Task: estimate the WC result for LaP2Ru2 [I4/mmm].
Answer: average volume per atom 17.3 Å³ per atom

Q: What does MACE-MPA-0 (machine-learned potential) give for BiCoO2S [P4mm]?
A: The average volume per atom is 16.0 Å³ per atom.

Task: estimate the MACE-MPA-0 (machine-learned potential) result for BaS3Zr [P63/mmc].
Answer: average volume per atom 26.6 Å³ per atom

Task: estimate the PET-MAD-S 1.6 (machine-learned potential) result for CsF6RbSn [P3m1] (+2% (10-10) biaxial strain).
Answer: average volume per atom 18.5 Å³ per atom

Q: What does SevenNet-l3i5 (machine-learned potential) give for KLaO6Sn2 [P4/mmm] (+3% (001) biaxial strain)?
A: The average volume per atom is 14.4 Å³ per atom.

Q: What does PET-OMat-S (machine-learned potential) give for Au2CsI3 [Cmcm]?
A: The average volume per atom is 43.4 Å³ per atom.

Q: What does DFT (PBE) give for ordered W0.5Mo0.5Ru3 [P-6m2] (+1% uniaxial strain parallel to [0001])?
A: The average volume per atom is 14.3 Å³ per atom.

Task: estimate the DFT (PBE) result for GeSi2O6 [C222] (+3% uniaxial strain along [010]).
Answer: average volume per atom 15.0 Å³ per atom

Experiment gives Fe (Fm-3m) a volume of 11.58 Å³/atom (diffraction).
Q: What does MACE-MPA-0 (machine-learned potential) give for Fe [Fm-3m]?
A: The average volume per atom is 10.3 Å³ per atom.

In experiments on unstrained GeN2Zn (Pna21), the volume is 11.40 Å³/atom (diffraction).
Task: estimate the PET-OMat-S+D3(BJ) (machine-learned potential) result for GeN2Zn [P3m1] (+1.5% (0001) biaxial strain).
Answer: average volume per atom 11.9 Å³ per atom

In the lab, Se (P21/c) at ambient pressure shows a volume of 29.25 Å³/atom (150 K, diffraction).
Task: estimate the DFT-LDA result for Se [Pmc21] (at 4.5 GPa) (remark: doubtful).
Answer: average volume per atom 21.2 Å³ per atom

Task: estimate the PET-OMat-S (machine-learned potential) result for ordered CdS0.5Se0.5 [C2/m] (-1.5% (100) biaxial strain).
Answer: average volume per atom 21.9 Å³ per atom

Task: estimate the DFT (PBEsol) result for NiV2 [Fm-3m].
Answer: average volume per atom 14.0 Å³ per atom

Task: estimate the DFT (PBEsol) result for C4MoSi2W [P3m1] (+0.5% (0001) biaxial strain).
Answer: average volume per atom 11.5 Å³ per atom

Q: What does PET-OMat-S (machine-learned potential) give for SnTe4Zn3 [P4/mmm]?
A: The average volume per atom is 26.4 Å³ per atom.

In the lab, unstrained Au (Fm-3m) shows a volume of 16.88 Å³/atom (293 K, diffraction).
Task: estimate the revPBE result for Au (+1.6% (001) biaxial strain).
Answer: average volume per atom 18.2 Å³ per atom